{"compound": "Hf2SeTe3", "space_group": "Pm", "system": "sheet, 1 layer", "method": "vdW-DF3-opt2", "remark": "doubtful: it includes the strain energy of another functional's geometry", "energy of formation [eV/atom]": -0.85}
{"compound": "IrSn4", "space_group": "P4/nbm", "system": "(100) surface, 9.5 Å film", "method": "DFT-LDA", "remark": "doubtful: it includes the strain energy of another functional's geometry", "surface energy [J/m2]": 1.19}
{"compound": "Ni₃YSi₂", "space_group": "P6₃/mmc, #194", "system": "La replacing Y (LaY), 25% La substitution", "method": "SCAN", "density of states within about 0.4 eV of the Fermi level [states/eV per atom]": 0.555}
{"compound": "PtCoSi", "space_group": "F4̄3m, #216", "method": "PBEsol+DMFT", "largest lasting moment of a d shell in the paramagnet [μB]": 0.162, "largest instantaneous moment of a d shell [μB]": 1.377, "mass enhancement of the quasiparticles": 1.366}
{"compound": "Ba₉Ge₄O", "space_group": "C2/m, #12", "system": "neutral Ge vacancy (VGe), 28 atoms per supercell", "method": "r2SCAN+D3(BJ)-ATM", "calculated gap between filled and empty levels [eV]": 0.000}
{"compound": "SnGe₅Te₆", "space_group": "Cm, #8", "method": "DFT (r2SCAN)", "lattice constant a [Å]": 7.849, "lattice constant b [Å]": 4.234, "lattice constant c [Å]": 20.92}
{"compound": "K2NiF4-type dicalcium silicate", "space_group": "I4/mmm, #139", "method": "DFT-LDA", "calculated widest gap near the Fermi level [eV]": 4.231, "calculated gap between filled and empty levels [eV]": 4.231}
{"compound": "HfSc₂Mg", "space_group": "R3̄m, #166", "method": "optPBE-vdW", "density of states within about 0.2 eV of the Fermi level [states/eV per atom]": 1.417, "mean Fermi velocity [10⁵ m/s]": 1.652}
{"compound": "Cu₂PSe₄", "space_group": "I4̄2m, #121", "method": "SevenNet-l3i5 (machine-learned potential)", "shear modulus (Hill average) [GPa]": 11.44, "Young's modulus (Hill average) [GPa]": 30.91, "elastic constant C11 [GPa]": 44.24, "elastic constant C12 [GPa]": 27.72, "elastic constant C13 [GPa]": 31.12, "elastic constant C33 [GPa]": 42.01}
{"compound": "ZnAg₄Sr", "space_group": "P6̄m2, #187", "method": "hybrid DFT (HSE06)", "density of states within about 0.4 eV of the Fermi level [states/eV per atom]": 0.353}
{"compound": "Bi₂SnAu₃", "space_group": "Fmmm, #69", "method": "DFT (r2SCAN)", "volume [Å³/atom]": 24.8}
{"compound": "K4ThO4", "space_group": "C2/m", "system": "neutral O interstitial, 27-atom cell", "method": "DD-RSH-CAM", "calculated gap between filled and empty levels [eV]": 1.023, "net spin moment of the cell [μB]": 2, "largest spin moment on one atom [μB]": 0.963}
{"compound": "Si₄C", "space_group": "I4₁/amd, #141", "system": "(101) face, film thickness 10.4 Å", "method": "DFT (r2SCAN)", "work function [eV]": 5.15}
{"compound": "laurite (ruthenium disulfide)", "method": "DFT (r2SCAN)", "volume [Å³/atom]": 14.9, "measured": "volume 14.72 Å³/atom (diffraction)"}
{"compound": "1T-TiSSe", "method": "DFT (r2SCAN)", "remark": "doubtful: it includes the strain energy of another functional's geometry", "energy of formation [eV/atom]": -1.40}
{"compound": "Co₂RhLa₆", "space_group": "P3̄1m, #162", "system": "(101̄0) face, film thickness 12.1 Å", "method": "PET-OMat-S (machine-learned potential)", "surface energy [J/m2]": 0.76}